Computed values

According to PBE0, alpha-Cd₃As₂ [No. 142] has a calculated direct band gap of 0.53 eV. Experimentally, Cd3As2 (I41/acd) has an optical gap of 0.08 eV (5 K, infrared reflectivity).
According to vdW-DF2, Nb2SnC MAX phase [P63/mmc] has a B_0 of 121 GPa. Experiment gives Nb2SnC (P63/mmc) a bulk modulus of 180 GPa (MAX phase).
At the HSE06 level, AgI [No. 216] (geometry: r2SCAN-rVV10) (remark: on the structure from r²SCAN+rVV10) shows an ε_inf of 4.41. As measured, it has an electronic permittivity of 4.9 (zincblende).
According to HSE06+D3, ZnSe (remark: of the electrons alone, at long wavelengths) has a refractive index of 2.45 and a double refraction of 0.000. In experiments on it, the refractive index is 2.4 (mean value).
At the PBE+D3 level, OsTe2 [Pa-3] shows a ΔH_f of -0.11 eV per atom.
At the LAK level, TlAsSe₂ [No. 14] (remark: it relaxed far from the starting structure) shows a lattice constant a of 6.559 Å, a lattice parameter b of 25.094 Å, a unit-cell parameter c of 13.244 Å and a unit cell parameter beta of 109.28 deg.
According to r2SCAN+D4, K₂Si₂O₅ [No. 9] has a lattice constant a of 16.293 Å, a lattice parameter b of 11.234 Å, a unit-cell parameter c of 9.905 Å and a unit cell parameter beta of 115.96 deg.
According to r2SCAN, LaVO₄ [No. 14] has a ΔH_f of -3.29 eV per atom.